First-principles data

When copper titanium oxide (Cu2TiO4) (Fd-3m) is calculated with optB88-vdW (remark: doubtful: the run may have ended in a false, metastable or unconverged electronic or spin state), the net magnetic moment is 0.00 μB/atom.
We ran r2SCAN on yttrium manganese carbide (YMn2C2) (I4/mmm) (FM ordering) (remark: doubtful: it relaxed to a cell whose proportions differ from the given one's by over 8%) and found that its net magnetic moment is 0.59 μB/atom.
We ran HSE06 on NiGeO3 (R-3) (R-3 order with 62% unlike pairs) (remark: not the ground state) and found that its net magnetic moment is 0.40 μB/atom.
We ran LDA on NpPt2 intermetallic (Fd-3m) and found that its net magnetic moment is 1.30 μB/atom.
We ran r2SCAN+rVV10 on zinc cobalt telluride (ZnCoTe2) (P-4m2) and found that its net magnetic moment is 0.00 μB/atom.
We ran LDA on Ni3Cu (Pmm2) and found that its net magnetic moment is 0.34 μB/atom.
When Ir3Fe3Pt intermetallic (Cmcm) is calculated with r2SCAN, the net magnetic moment is 0.00 μB/atom.
We ran r2SCAN+rVV10 on Fe4CoNi15 intermetallic (P4/mmm) (under 3 GPa pressure) and found that its net magnetic moment is 1.27 μB/atom.
When Ti2WMoCo8 intermetallic (P3m1) (under 1.5 GPa pressure) is calculated with r2SCAN, the net magnetic moment is 0.88 μB/atom.
We ran v2-sregTM on titanium gallium oxide (TiGaO3) (R3c) and found that its net magnetic moment is 0.20 μB/atom.
When GdAg2In (Pm-3m) is calculated with HSE06, the net magnetic moment is 1.92 μB/atom.
We ran WC on beta-Fe2PO5 (I41/amd) (remark: not the ground state) and found that its net magnetic moment is 1.12 μB/atom.
Measurements on CoPt (P4/mmm) find a net moment of 1.2 μB/atom. We ran PBEsol on fct CoPt and found that its net magnetic moment is 1.10 μB/atom.
We ran PBEsol on iron nickel zinc nitride (Fe2NiZnN) (P4/mmm) and found that its net magnetic moment is 0.75 μB/atom.
When strontium iron tin oxide (Sr3Fe2SnO9) (P-3m1) is calculated with HSE06, the net magnetic moment is 0.53 μB/atom.
When gadolinium copper oxide (Gd2CuO4) (I4/mmm) is calculated with N12, the net magnetic moment is 2.00 μB/atom.